Simulation summary

Mn2CrSrF8 [Cmmm, no. 65], (100) surface plane, 10.5 Å thick film / HSE06 (remark: not the ground state) / largest local magnetic moment (spin contribution): 4.463 μB
monoclinic CuBa2Si2O7 / PBEsol+U / largest local magnetic moment (spin contribution): 0.685 μB
Nd2Be2SiO7 [P-42_1m, no. 113] / PBEsol+U / largest local magnetic moment (spin contribution): 2.843 μB
PuNTe [P4/nmm, no. 129] / HSE06+D3(BJ) / largest local magnetic moment (spin contribution): 3.842 μB
VTiO4 [Pmc2_1, no. 26], neutral vacancy on the vanadium sublattice, 24-atom supercell / r²SCAN (remark: doubtful) / largest local magnetic moment (spin contribution): 0.769 μB
AlCr4AgS8 [F-43m, no. 216] / r²SCAN (remark: not the ground state) / largest local magnetic moment (spin contribution): 2.902 μB
USiSe [I4/mmm, no. 139] / HSE06 / largest local magnetic moment (spin contribution): 1.965 μB
M-NbDyO4, (010) surface plane, 5.5 Å thick film / GGA-PBEsol / largest local magnetic moment (spin contribution): 4.795 μB
RbPS3 [Immm, no. 71], tin dopant on a phosphorus site, 1 of 8 replaced / HLE17 / largest local magnetic moment (spin contribution): 0.152 μB
TaSmNaKO5 [P4/nmm, no. 129] / HSE06 / largest local magnetic moment (spin contribution): 5.002 μB
Co2Ge3O8 [C2/m, no. 12], (100) surface plane, 9.5 Å thick film / r²SCAN+rVV10 / largest local magnetic moment (spin contribution): 2.602 μB
CrAgSrTe3 [P2_1/m, no. 11], (010) surface plane, 6.3 Å thick film / r²SCAN+rVV10 / largest local magnetic moment (spin contribution): 3.594 μB
glaserite-type Ru2NaRb3O8 / AM05 / largest local magnetic moment (spin contribution): 1.022 μB
Ni3V2O8 [Cmce] / PBEsol+SOC / largest local magnetic moment (spin contribution): 1.488 μB / magnitude of the largest atomic orbital magnetic moment: 0.144 μB; vs expt.: ordered moment 2.4 μB (single crystal, for Ni, 0.1 K, single-crystal neutron diffraction)
UO2Br, free-standing 2D crystal / TASK / largest local magnetic moment (spin contribution): 1.157 μB
gamma-GaSe, rhenium dopant on a selenium site (site 2 of 2), 1 of 14 replaced / HSE06 (remark: doubtful: differences from other cells or methods may come from unequal k-meshes, smearings or other settings) / largest local magnetic moment (spin contribution): 2.794 μB
Na2K2SSe [P4mm, no. 99], arsenic dopant on a sulfur site, 1 of 4 replaced / r²SCAN (remark: doubtful: differences from other cells or methods may come from unequal k-meshes, smearings or other settings) / largest local magnetic moment (spin contribution): 0.567 μB
theta-MnN [I4/mmm, no. 139] / HSEsol / largest local magnetic moment (spin contribution): 3.684 μB; vs expt.: MnN (theta-MnN, tetragonally distorted NaCl type, I4/mmm): ordered moment 3.3 μB (for Mn, 300 K, neutron powder diffraction)
Ba2VO4 [I4/mmm] / r²SCAN / largest local magnetic moment (spin contribution): 0.975 μB
NiCaO3 [I4/mcm, no. 140], (100) surface plane, 7.6 Å thick film / HSEsol / largest local magnetic moment (spin contribution): 1.059 μB
FeF2, (001)-oriented slab, thickness ≈ 10 Å / GGA-PBEsol (remark: not the ground state) / largest local magnetic moment (spin contribution): 3.526 μB
Ta2BaAs2O11 [R-3m, no. 166], germanium dopant on an arsenic site, 25% Ge-doped / r²SCAN (remark: doubtful: the cell's symmetry or starting geometry may have kept it from a lower structure) / largest local magnetic moment (spin contribution): 0.376 μB
2H-VSe2, free-standing 2D crystal, 1L nanosheet / LDA / largest local magnetic moment (spin contribution): 1.037 μB
In4Al2P5As [Pmm2], Ti substituting for Al (site 1 of 2), 1 in 4 / vdW-DF-cx / largest local magnetic moment (spin contribution): 0.905 μB